First-principles data

Compound, Space group, Case, Method, Remark, Result, experimental value
rock-salt VO, Fm-3m, -, SCAN, -, spin magnetic moment μS on the vanadium atom 2.07 μ_B, -
griceite (LiF), -, -, vdW-DF2, -, longitudinal sound speed 7.20 km s⁻¹; shear wave velocity 4.32 km s⁻¹; TD 691 K, "longitudinal speed of sound 7.149 km/s (NaCl structure, polycrystal, derived from elastic constants and density, VRH average), transverse speed of sound 4.29 km/s (298 K), Debye temperature 732 K (calorimetric, low-temperature specific heat)"
Fe2CoO4, "Imma, orthorhombic", -, PBE+D3, "D3 may have made this false; in the model cell's axes, which needn't be the real crystal's", second-order elastic constant C11 275 GPa; second-order elastic constant C12 126 GPa; second-order elastic constant C13 142 GPa; second-order elastic constant C33 234 GPa; second-order elastic constant C44 58.1 GPa; second-order elastic constant C66 47.4 GPa, -
K3B6O10Cl, R3m, -, optB86b-vdW, -, formation energy -2.5 eV atom⁻¹, -
szomolnokite (FeSO4·H2O), "C2/c, monoclinic", -, DFT (LDA), -, calculated band gap 0.0 eV, -
CdCl2-type NiCl2, "R-3m, rhombohedral", -, r²SCAN+D4, -, lattice parameter a 3.456 Å; length of lattice vector c 17.316 Å, "a = 3.478, c = 17.41 Å"
KFeO2, Pbca, -, DFT-HSE06, -, formation energy -1.8 eV atom⁻¹, "formation enthalpy -691 kJ/mol (298 K, thermochemical tables)"
antifluorite K2Se, -, using the r2SCAN-rVV10 relaxed structure, QSGW with the vertex, -, calculated band gap 4.4 eV, -